Calculations on NiFe7 in Pmmm with LDA yield a net spin moment of 2.21 μ_B/atom.
Calculations on CoNbSi in F-43m with PBEsol yield a bulk elastic modulus of 210 GPa.
Calculations on Ni5CaSe6 in C2/m with r2SCAN yield an average of the 6 shortest interatomic distances from the Ni site of 2.527 angstrom.
Calculations on ReVSe4 in Cm (6 GPa) with PBEsol+DMFT yield a largest persistent d-electron local moment in the paramagnet of 0.127 Bohr magnetons, a highest instantaneous on-site magnetic moment of the d electrons of 1.776 Bohr magnetons and a quasiparticle mass enhancement of 1.081.
With SevenNet-l3i5 (machine-learned potential), we obtain for In3Ag4Y2 in P-3m1 (remark: without LO-TO splitting) an ω_max(Γ) of 136 1/cm.
With r2SCAN, we obtain for Ni9Hf2Mg in P4/mmm (+1.6% isotropic strain within the (001) plane) a volume per atom of 12.4 Å3/atom.
With LDA, we obtain for RbBeP in P63/mmc a volume per atom of 21.1 Å3/atom.
With vdW-DF3-opt1, we obtain for metacinnabar (HgS) a volume per atom of 25.9 Å3/atom. Experiment gives HgS (F-43m) a volume of 25.05 Å³/atom (diffraction).
With LDA (VWN), we obtain for NbTaPbBaO6 in F-43m a D(E) averaged from about 0.2 eV below to about 0.2 eV above E_F of 0.324 states/eV per atom.
Calculations on FeCo4Cu3 in Pmmm (+1% biaxial strain in the (100) plane) with EAM (force field) yield a volume per atom of 11.5 Å3/atom.
Calculations on Ni3Ti in Pmmn (10 GPa) with LDA yield a theoretical E_gap of 0.00 eV.
With HSE06, we obtain for Ni6Hf7 in R-3m (in the unit cell of Ti7Ni6) a theoretical E_gap of 0.00 eV.
Calculations on Zr3TiSe8 in R-3m (at 1 GPa) with HSE06+D3(BJ) yield a theoretical direct band gap of 0.490 eV.
With LDA, we obtain for CuPdLa2O6 in R-3 (+3% equibiaxial strain in (0001), other strain components zero) a D(E) averaged from about 0.2 eV below to about 0.2 eV above E_F of 0.614 states/eV per atom.
Calculations on wurtzite-kesterite ZnAg2SiS4 with HSE06 yield a theoretical E_gap of 2.97 eV. As measured, ZnAg2SiS4 (Pc) has a band gap of 3.28 eV (monoclinic, direct).
Calculations on SnPd4Ag in F-43m with PBEsol (remark: without LO-TO splitting) yield an ω_max(Γ) of 318 1/cm.
With PBEsol, we obtain for USrMg2O6 in R-3 (remark: doubtful) a harmonic mean of the directional hole effective masses of 3.038 m0.
Calculations on AuSe2Br6 in P-1 (at 4 GPa) with rev-vdW-DF2 yield a volume per atom of 25.8 Å3/atom.
Calculations on Co2Cr2VNb3 in Cmcm with PBEsol yield a D(E) averaged from about 0.4 eV below to about 0.4 eV above E_F of 0.959 states/eV per atom, a Hill-averaged shear modulus G_H of 59.23 GPa, an isotropic Young's modulus in the Voigt–Reuss–Hill (VRH) scheme of 163.4 GPa, a Γ-point frequency of the computational cell's topmost phonon branch of 312.7 1/cm, an E − E(I4mm ordering) of -14.74 meV per atom and a Poisson's ratio (Voigt–Reuss–Hill average) of 0.379.
Calculations on Ni3CoSe4 in P-43m with PBEsol yield a bulk elastic modulus of 50 GPa.
With LDA, we obtain for Co3FeB4 in Pmm2 an enthalpy of formation of -0.49 eV per atom.
With PBEsol, we obtain for WNb2HfC4 in R3m (remark: without LO-TO splitting) an ω_max(Γ) of 672 1/cm.
Calculations on Pd2Co3 in P4/mmm (in the unit cell of Co3Ni2) with r2SCAN yield a theoretical E_gap of 0.00 eV.
With r2SCAN, we obtain for orthorhombic ZnSiN2 a volume per atom of 10.3 Å3/atom.